First-principles data

According to MACE-MPA-0+D3(BJ) (machine-learned potential), a Pb_Na center in cubic antiperovskite Na3OCl (site fraction 1/24) has a substitution energy E_sub of 2.31 eV.
According to PBE+D3(BJ), a 2D form of Ga1 In1 S1 Se1 (Cm) (1 monolayer) (remark: doubtful) has a CBM depth below vacuum of 4.12 eV.
According to PBEsol, CsLiH2O2 (Pm) has a cell length a of 4.775 angstrom, a unit cell dimension b of 3.695 angstrom, a lattice constant c of 5.159 angstrom, a mass per unit volume of 3.178 g/cm^3, a ⟨dNN⟩ of 1.448 angstrom and an average distance between Li and its 3 nearest neighbours of 1.919 angstrom.
According to HSE06, Al3 In1 Mg2 S8 (R-3m) has a calculated bandgap of 2.75 eV.
According to r²SCAN, Re1 Si1 Ti1(10-10) surface (P-62m) (13.7 Å thick layer) has an electron work function of 4.55 eV.
At the PBE level, WC-type NbN(11-20) surface (8.8 Å thick layer) (remark: doubtful: it includes the strain energy of another functional's geometry) shows a γ_surf of 2.97 J m-2.
According to GLLB-SC, a sheet of BiSb3Se2Te4 has a calculated bandgap of 1.26 eV.
At the PBEsol level, a neutral Va_In center in Ga1 In1 N2 (P3m1) (cell size N_atoms = 36) shows an average outward relaxation of the first-neighbor shell around the defect of 0.063 angstrom and a maximum atomic displacement in the host lattice of 0.234 angstrom.
According to PBEsol, Ge1 Ni1 Pt1 Si1(110) surface (P4mm) (9.5 Å thick layer) has a calculated bandgap of 0.00 eV.
According to HSE06, Cl1 I2 Na3(11-20) surface (P-3m1) (4.4 Å thick layer) has a calculated bandgap of 4.63 eV.
According to PBEsol, Pd1 Pt1 Si2(100) surface (Pmn2_1) (7.1 Å thick layer) has an average DOS within approximately ±0.4 eV of the Fermi level of 0.411 states/eV per atom.
According to PBE, a neutral Ti_Hf center (site 2 of 2) in C1 Hf2 N2 Ti1 (Imm2) (cell size N_atoms = 30) has an average outward relaxation of the first-neighbor shell around the defect of -0.028 angstrom and a maximum atomic displacement in the host lattice of 0.062 angstrom.
At the MACE-MPA-0 (machine-learned potential) level, rutile SnO2(110) surface (10.1 Å thick layer) shows a γ_surf of 1.12 J m-2.
According to MACE-MPA-0 (machine-learned potential), 2H-CuAlO2 (P63/mmc) has an atomic volume of 10.3 Å3/atom. In experiments on CuAlO2 (P63/mmc), the volume is 9.99 Å³/atom (diffraction).
According to PBEsol, kesterite Cu2ZnSiSe4 has a calculated max. energy gap near EF of 0.654 eV and a calculated energy of the lowest unoccupied state relative to the highest occupied state of 0.654 eV. When Cu2ZnSiSe4 (wurtz-stannite, Pmn21) is measured, the band gap is 2.2 eV (indirect, E parallel to c, extrapolated to 0 K).
According to PET-OMat-S (machine-learned potential), Hg1 Mg1 S2(11-20) surface (R3m) (4.1 Å thick layer) has a γ_surf of 0.23 J m-2.
According to PBEsol, a neutral Cu interstitial in Cd2SSe (P3m1) (36-atom cell) has a maximum atomic displacement in the host lattice of 0.477 angstrom.
According to PBEsol, Al2 N1 P1(11-20) surface (R-3m) (4.7 Å thick layer) has an electron work function of 4.82 eV.
At the PET-MAD-S 1.6+D3(BJ) (machine-learned potential) level, As1 B2 Ga1 N2 (Cm) shows a lowest zone-centre optic mode frequency (negative when imaginary) of 151.6 1/cm.
At the PBE level, a 2D form of Mo1 S4 W1 (C2/m) (2-layer slab) shows a CBM depth below vacuum of 4.12 eV.
At the PBE+D3 level, La1 Lu1 O3(11-20) surface (P3m1) (3.8 Å thick layer) shows a CBM depth below vacuum of 1.55 eV.
At the MACE-MPA-0 (machine-learned potential) level, a neutral Sb vacancy (site 2 of 2) in Ga3AlAs2Sb2 (P3m1) (32-atom cell, from the pure elements) shows a ΔEf of 1.87 eV.
At the PBE level, the (010) surface of Ru2NiAl3 (Cmmm) (18.5 Å film) shows an electron work function of 4.84 eV.
At the PBE+D3 level, a sheet of CdZnCl4 (C2/m) (1 layer) shows an ionization potential (IP) of 7.85 eV.
According to r2SCAN+D3(BJ), Hf3TiS8 (P2/m) has a ΔEf of -1.80 eV atom⁻¹.
At the PBEsol level, β-quartz GeO2 shows a mass per unit volume of 3.463 g/cm^3, a ⟨dNN⟩ of 1.754 angstrom, a cell length a of 5.408 angstrom, a lattice constant c of 5.941 angstrom and an average distance between Ge and its 4 nearest neighbours of 1.754 angstrom. As measured, GeO2 (α, tetragonal, P42/mnm) has a density of 6.239 g/cm³ (293 K).
At the PBE level, Ag2 Ge1 S3 (Cmc2_1) shows a ΔEf of -0.23 eV atom⁻¹. Measurements on Ag2 Ge1 S3 (Cmc21) find a formation enthalpy of -198 kJ/mol (298 K, EMF).
According to r²SCAN, N3 Ta2 V1(10-11) surface (P-62m) (7.2 Å thick layer) has an electron work function of 3.85 eV.
At the PW91 level, L12 Pt3Zn (Pm-3m) (remark: doubtful) shows a Fermi velocity averaged over the Fermi surface of 4.073 10⁵ m/s.
At the MACE-MPA-0+D3(BJ) (machine-learned potential) level, a Ge_Sb center in zinc-blende AlSb (site fraction 1/16) shows a substitution energy E_sub of 0.69 eV.
At the PBE level, Ta1 W2(001) surface (Fmmm) (6.8 Å thick layer) shows a γ_surf of 3.30 J m-2.
At the PET-OMAD-S (machine-learned potential) level, Ru1 Se1 Te1(100) surface (Pmn2_1) (7.9 Å thick layer) shows a γ_surf of 1.16 J m-2.